{"compound": "Al₃In₃P₂As₄", "space_group": "Cm, no. 8", "method": "PET-OMat-S (machine-learned potential)", "frequency of the lowest Γ-point optical mode (negative values denote imaginary frequencies) [cm⁻¹]": 46.92}
{"compound": "B1 ZrN", "system": "uniaxial strain ε = +1% along [001]", "method": "PET-MAD-S 1.6 (machine-learned potential)", "volume [Å^3/atom]": 12.3, "measured": "unstrained ZrN (Fm-3m): volume 11.99 Å³/atom (diffraction)"}
{"compound": "1T-SnSe₂", "space_group": "P-3m1, no. 164", "method": "PBE+D3(BJ)", "ρ [g/cc]": 5.989, "avg. NN distance r_NN [angstrom]": 2.730, "lattice parameter a [angstrom]": 3.840, "lattice parameter c [angstrom]": 6.007, "Sn-site bond length averaged over the 6 nearest neighbours [angstrom]": 2.730, "measured": "density 6.01 g/cm³ (trigonal), a = 3.83 Å (CdI2-type layered, single crystal, HRTEM)"}
{"compound": "Pb₄S₂SeTe", "space_group": "P3m1, no. 156", "method": "GGA-PBEsol", "frequency of the lowest Γ-point optical mode (negative values denote imaginary frequencies) [cm⁻¹]": 21.58}
{"compound": "Ge₂SnN₄", "space_group": "Pm, no. 6", "method": "GGA-PBE", "remark": "doubtful", "hole eff. mass (directional harmonic avg.) [mₑ]": 1.902}
{"compound": "PdCoOSe", "space_group": "R3m", "method": "GGA-PBE", "formation energy [eV/atom]": -0.29}
{"compound": "GaInSSe", "system": "free-standing 2D crystal, uniaxially strained by +1% along a shortest lattice vector", "method": "PBEsol+D3(BJ)", "remark": "doubtful", "valence band maximum below the vacuum level [eV]": 5.70}
{"compound": "fluorite TiO₂", "method": "GGA-PBEsol", "m_e* [mₑ]": 0.68, "measured": "TiO2 (anatase, I41/amd): electron mass 1 m_e (smallest effective mass, slightly oxygen-deficient)"}
{"compound": "CuLaOSe", "space_group": "P4/nmm, no. 129", "system": "-1% (110) biaxial strain", "method": "GGA-PBEsol", "(110) out-of-plane strain [%]": 0.829}
{"compound": "GaIn₂SbAs₂", "space_group": "Imm2, no. 44", "method": "PET-MAD-S 1.6 (machine-learned potential)", "formation energy [eV/atom]": -0.31}
{"compound": "B2 IrLu", "space_group": "Pm-3m, no. 221", "method": "LAK", "volume [Å^3/atom]": 19.2, "measured": "volume 18.46 Å³/atom (diffraction)"}
{"compound": "Ce2SrPbO6", "space_group": "R3", "system": "-1% biaxial strain in the (11-20) plane", "method": "GGA-PBEsol", "volume [Å^3/atom]": 15.9}
{"compound": "MgZn3Cl8", "space_group": "Immm", "method": "r²SCAN", "hole eff. mass (directional harmonic avg.) [mₑ]": 1.456}
{"compound": "Al₄PN₂Sb", "space_group": "P3m1, no. 156", "method": "SevenNet-0 (machine-learned potential)", "formation energy [eV/atom]": -0.57}
{"compound": "IrNi3Ge2Si2", "space_group": "Pm", "method": "MS2", "volume [Å^3/atom]": 13.1}
{"compound": "CaCu5-type Co₅La", "space_group": "P6/mmm, no. 191", "system": "-1.2% (11-20) biaxial strain", "method": "GGA-PBEsol", "(11-20) out-of-plane strain [%]": 1.698}